Simulation summary

Crystal; Space group; Case; Functional; Volume [Å³/atom]; expt.
BiCd2Li2P; R3m; -; DFT (PBEsol); 22.2; -
AgCaCuSi2; I-4m2; -; DFT (PBEsol); 17.2; -
AuBaLaS2Se; Cmcm; -; DFT (PBEsol); 26.3; -
IK2O6Y; Fm-3m; (001)-plane biaxial strain: +3%; hybrid DFT (HSE06); 14.5; -
Cu2TaTi; P-6m2; -; PET-OMAD-S (machine-learned potential); 14.5; -
InAl3P2As2; R3m; +1% biaxial strain in the (0001) plane; hybrid DFT (HSE06); 23.3; -
Al2GaIn2N5; I-4m2; -; DFT (r2SCAN); 12.5; -
CaSn3Te4; Pm-3m; -; PET-OMAD-S (machine-learned potential); 31.2; -
PNO; I212121; -; PBEsol+D3(BJ); 12.1; -
Al4CuTa; P4/mmm; -; r²SCAN+SOC; 17.8; -
PtTe2; P-3m1; -1% uniaxial strain along [11-20]; optB86b-vdW; 25.0; unstrained PtTe2 (P-3m1): volume = 24.43 Å³/atom (diffraction)
BaLaZn4; P6/mmm; -; PET-OMat-S (machine-learned potential); 26.0; -
InGa3P3As; R3m; -; DFT (PBEsol); 22.0; -
Al3As4Ga5Sb4; Amm2; -3% uniaxial strain parallel to [100]; DFT (PBEsol); 25.3; -
CoNi3Ga4Ge4; I-42m; -3.6% uniaxial strain along [110]; r²SCAN+rVV10; 14.0; -
Al3As4Ga3N2; P3m1; -; MACE-MPA-0 (machine-learned potential); 19.4; -
AsIn3S2; C2/m; -; DFT (PBEsol); 21.9; -
AlAs3Ga4N2; C2; -; hybrid DFT (HSE06); 17.2; -
F6Li2Sn; P-31m; -; optB86b-vdW; 10.9; -
SeZn; P3m1; -; DFT (PBEsol); 22.4; SeZn (F-43m): volume = 22.55 Å³/atom (diffraction)
InZn2; R-3m; -; DFT (r2SCAN); 20.5; -
hexagonal Sb2Te; P-3m1; (10-10)-plane biaxial strain: +0.75%; vdW-DF-cx; 31.9; -
Ga5N4Sb; Imm2; -; DFT (PBEsol); 13.8; -
Ge4SSeTe2; R3m; (0001)-plane biaxial strain: -0.5%; DFT (PBEsol); 23.2; -
Ga4TiV2; I4/mmm; -; hybrid DFT (HSE06); 14.6; -
KLiNb2O6; R3; -; DFT (PBEsol); 12.4; -
P2W; C2/m; -; MACE-MPA-0 (machine-learned potential); 14.9; volume = 14.60 Å³/atom (diffraction)
As2CoPd2Rh; P-4m2; -; DFT (PBEsol); 14.3; -
As3B2In4Sb3; P3m1; -; r²SCAN+SOC; 26.7; -
Al2As3Ga; I-4m2; -; WC; 23.2; -
F6GaNaSn; P312; -; PET-MAD-S 1.6 (machine-learned potential); 14.4; -
Pb4Zn2Se5Te; P-3m1; -; MACE-MPA-0 (machine-learned potential); 27.0; -